First-principles data

In experiments on TiLi2O3 (C2/c), the volume is 8.86 Å³/atom (diffraction). According to DFT-r2SCAN, orthorhombic TiLi2O3 [#71] has a volume of 8.5 Å³/atom.
According to r2SCAN+rVV10, rhombohedral H3OCl3 [#160] has a mass density of 1.36 g/cm³, a ΔE vs. competing phases of 47 meV/atom and a crystal binding energy relative to isolated atoms of 2.67 eV per atom.